chromium aluminum carbide MAX phase in P63/mmc, #194; r²SCAN; density: 5.27 g/cm³; energy above competing phases: -7 meV/atom; cohesive energy: 4.68 eV/atom; states at Fermi level: 0.44 per eV per atom [lab value: density 5.24 g/cm³ (211 MAX phase)]
Mn2Os3Si in Immm, (010) surface; RPBE; adsorption energy of whole N2 in RPBE: -0.41 eV
Co4Sc3Cr2V3O16 in P21, #4, (1 1 -1) facet; r²SCAN (remark: may be polar); surface energy: 1.60 J/m2
Al8O7Cl8 in Cmm2; rev-vdW-DF2; magnetic moment: 0.00 μB/atom
MgInSnAs3 in Imm2, (100) surface; r2SCAN+rVV10; surface energy: 0.77 J/m2
Cs2Nb40Sb11Te4I2 in Imm2, #44; r2SCAN+rVV10; magnetic moment: 0.00 μB/atom
RhAuIn3 in P3m1, #156, (11-20) facet, sites: 2; RPA, on RPBE's structures; adsorption energy of CO in the RPA: -1.12 eV
Cs2SrF4 in I4/mmm, #139, (0 0 1) facet; r2SCAN+rVV10; ionization potential: 6.52 eV
antifluorite rubidium oxide; r²SCAN; volume: 25.6 Å³/atom [lab value: volume 25.52 Å³/atom (diffraction)]
Mg8Cd7Sn16GeP32 in P1, #1; HSEsol; magnetic moment: 0.00 μB/atom
Pd3B in Cmcm; r2SCAN, harmonic; lowest optical phonon at Γ (negative if imaginary) by r2SCAN: -24 cm⁻¹; highest phonon at Γ without the LO shift by r2SCAN: 626 cm⁻¹; lowest phonon among the waves that double the cell (negative if imaginary) by r2SCAN: -20 cm⁻¹; most imaginary phonon (negative, or 0 if there is none) by r2SCAN: -24 cm⁻¹; top of the phonon spectrum by r2SCAN: 627 cm⁻¹
KSiON in Cmce; r²SCAN; volume: 14.9 Å³/atom
ordered Sn0.1Ge0.9 in I-4, #82; r²SCAN; shear modulus: 50 GPa; Young's modulus: 121 GPa
FrRb11(OCN)11(SeCN) in P1, #1, compare: mixture; BEEF-vdW (remark: relaxed again to a volume 11% larger than its try's); formation energy in BEEF-vdW: -0.982 eV per atom; spread of the formation energy over BEEF-vdW's ensemble: 0.112 eV per atom; spread of the energy above the mixture of its competing phases: 44 meV per atom; share of the ensemble in which it lies below the mixture of its competing phases: 60 %
LaRu2Si2 in I4/mmm, #139; r2SCAN with the RPA's correction; mean energy of a set of vacancies with the RPA's correction: 3.24 eV
AgCd2InSe4 in I-42m, #121; r²SCAN; theoretical least direct gap: 0.67 eV